Simulation summary

Q: What does DFT (LDA) give for RuBi2 [C2/m]?
A: The density of states within about 0.2 eV of the Fermi level is 0.627 states/eV per atom.

Task: estimate the DFT (r2SCAN) result for B2 TiRu [Pm-3m].
Answer: density of states within about 0.2 eV of the Fermi level 0.232 states/eV per atom and mean Fermi velocity 6.951 10⁵ m/s

Task: estimate the MS-B86bl result for TiPdZn6 [C2/m].
Answer: density of states within about 0.2 eV of the Fermi level 0.527 states/eV per atom

Task: estimate the DFT-PBEsol result for ZrAu3 [Pmmn] (-1.5% biaxial strain parallel to (010)).
Answer: density of states within about 0.2 eV of the Fermi level 0.476 states/eV per atom, energy relative to the unstrained cell 5.206 meV/atom and mean in-plane stress, positive in tension -2.995 GPa

Q: What does hybrid DFT (HSE06) give for Ti2FeCu [P4/mmm]?
A: The density of states within about 0.2 eV of the Fermi level is 0.646 states/eV per atom, the mean Fermi velocity is 3.000 10⁵ m/s, the shear modulus (Hill average) is 78.97 GPa, the Young's modulus (Hill average) is 205.4 GPa, the elastic constant C11 is 293.0 GPa and the elastic constant C12 is 93.16 GPa.

As measured, Co (phase not stated) has an ordered moment of 1.71 μB (for Co, net of 3d and 4s parts, neutron diffraction).
Task: estimate the DFT (r2SCAN) result for Co [Pm-3n].
Answer: density of states within about 0.2 eV of the Fermi level 1.071 states/eV per atom, spin polarisation near the Fermi level -76.10 % and largest spin moment on one atom 1.992 μB

Task: estimate the HSEsol result for TiZn2Al5 [C2/m] (+2% biaxial strain in the (010) plane).
Answer: density of states within about 0.2 eV of the Fermi level 0.251 states/eV per atom, energy relative to the unstrained cell 6.953 meV/atom and mean in-plane stress, positive in tension 3.462 GPa

Experiment gives Fe3Sn (P63/mmc) an ordered moment of 2.2 μB (for Fe, saturation magnetisation).
Q: What does HSEsol give for Fe3Sn [P63/mmc]?
A: The density of states within about 0.2 eV of the Fermi level is 0.317 states/eV per atom, the spin polarisation near the Fermi level is -22.59 % and the largest spin moment on one atom is 3.011 μB.

Q: What does DFT (r2SCAN) give for TiTaIrCo5 [Pmm2]?
A: The density of states within about 0.2 eV of the Fermi level is 0.754 states/eV per atom, the shear modulus (Hill average) is 147.9 GPa, the Young's modulus (Hill average) is 374.1 GPa, the Poisson's ratio (Hill average) is 0.265, the longitudinal speed of sound in a polycrystal is 6.103 km/s and the transverse speed of sound in a polycrystal is 3.453 km/s.

Q: What does vdW-DF-cx give for Co3Cu3Sn2 [Pmmm] (+2% [010] uniaxial strain)?
A: The density of states within about 0.2 eV of the Fermi level is 1.026 states/eV per atom, the spin polarisation near the Fermi level is -47.04 % and the largest spin moment on one atom is 0.920 μB.

Task: estimate the BEEF-vdW result for TiW2TaSi4 [Pmm2] (remark: doubtful).
Answer: density of states within about 0.2 eV of the Fermi level 0.424 states/eV per atom

Task: estimate the DFT-PBEsol result for GeZr2C2Sn [I-4m2].
Answer: density of states within about 0.2 eV of the Fermi level 0.490 states/eV per atom

Q: What does rev-vdW-DF2 give for V2MoSe2Te4 [P3m1] (in the Nb2MoSe2Te4 lattice)?
A: The density of states within about 0.2 eV of the Fermi level is 0.367 states/eV per atom, the spin polarisation near the Fermi level is 4.95 % and the largest spin moment on one atom is 0.858 μB.

Task: estimate the M11-L result for La6Al2NO [Fm-3m] (-2% biaxial strain parallel to (110)) (remark: doubtful).
Answer: density of states within about 0.2 eV of the Fermi level 0.473 states/eV per atom

Q: What does r²SCAN+rVV10 give for L11 PtCu [R-3m] (-1.6% biaxial strain parallel to (10-10))?
A: The density of states within about 0.2 eV of the Fermi level is 0.403 states/eV per atom and the mean Fermi velocity is 7.721 10⁵ m/s.

Q: What does DFT (LDA) give for LiCu4In [F-43m]?
A: The density of states within about 0.2 eV of the Fermi level is 0.428 states/eV per atom.

Task: estimate the DFT (r2SCAN) result for TiTe [P-6m2].
Answer: density of states within about 0.2 eV of the Fermi level 0.302 states/eV per atom and mean Fermi velocity 2.031 10⁵ m/s

Task: estimate the DFT-PBEsol result for Hf3Sb2 [R-3m].
Answer: density of states within about 0.2 eV of the Fermi level 0.713 states/eV per atom

Task: estimate the DFT (r2SCAN) result for Pt2RhCoAl4 [Cmmm].
Answer: density of states within about 0.2 eV of the Fermi level 0.286 states/eV per atom

Q: What does OFR2 give for BaMgCu [P4/nmm] (-2% biaxial strain parallel to (001))?
A: The density of states within about 0.2 eV of the Fermi level is 0.747 states/eV per atom.

Task: estimate the DFT-PBEsol result for Pt5Ag [Cmmm].
Answer: density of states within about 0.2 eV of the Fermi level 1.139 states/eV per atom

Task: estimate the DFT (r2SCAN) result for Zn3PrBi2 [P-3m1] (+2.4% biaxial strain parallel to (0001)).
Answer: density of states within about 0.2 eV of the Fermi level 0.875 states/eV per atom, spin polarisation near the Fermi level 68.44 % and largest spin moment on one atom 2.127 μB

Task: estimate the r²SCAN+D3(BJ) result for WTiS2Se2 [P-6m2] (-2.4% biaxial strain parallel to (0001)) (remark: doubtful: the average over energy may be far from the value at the Fermi level itself, and can even change the other way).
Answer: density of states within about 0.2 eV of the Fermi level 0.329 states/eV per atom

Task: estimate the DFT-PBEsol result for Sc2CuO4 [I4/mmm].
Answer: density of states within about 0.2 eV of the Fermi level 0.088 states/eV per atom, elastic constant C11 393.0 GPa, elastic constant C12 218.3 GPa, elastic constant C13 40.94 GPa, elastic constant C33 303.0 GPa and elastic constant C44 -5.21 GPa

Task: estimate the DFT (r2SCAN) result for MoNi7 [P-6m2].
Answer: density of states within about 0.2 eV of the Fermi level 1.091 states/eV per atom, shear modulus (Hill average) 88.37 GPa, Young's modulus (Hill average) 236.2 GPa, elastic constant C11 378.9 GPa, elastic constant C12 188.0 GPa and elastic constant C13 153.0 GPa

Q: What does revTPSS give for Ti4CuAl [P4/mmm]?
A: The density of states within about 0.2 eV of the Fermi level is 0.882 states/eV per atom.

Q: What does SCAN+rVV10 give for Co4Zn3Sn [I4/mmm]?
A: The density of states within about 0.2 eV of the Fermi level is 0.455 states/eV per atom.

Task: estimate the r²SCAN-L result for NbMo2S3Se3 [P3m1] (+1% [1-100] uniaxial strain, lateral dimensions fixed).
Answer: density of states within about 0.2 eV of the Fermi level 0.327 states/eV per atom

Task: estimate the DFT-PBEsol result for EuNiSn3 [I4mm] (-1.6% biaxial strain in the (001) plane).
Answer: density of states within about 0.2 eV of the Fermi level 0.503 states/eV per atom, spin polarisation near the Fermi level 38.39 %, largest spin moment on one atom 6.564 μB, energy relative to the unstrained cell 4.696 meV/atom and mean in-plane stress, positive in tension -2.005 GPa

Q: What does r²SCAN+rVV10 give for Ti2Se3 [R-3m]?
A: The density of states within about 0.2 eV of the Fermi level is 0.813 states/eV per atom.

Q: What does WC give for La4Co2Cu [R-3m]?
A: The density of states within about 0.2 eV of the Fermi level is 0.850 states/eV per atom.

Q: What does WC give for Mo3Si2 [P4/mbm]?
A: The density of states within about 0.2 eV of the Fermi level is 0.645 states/eV per atom.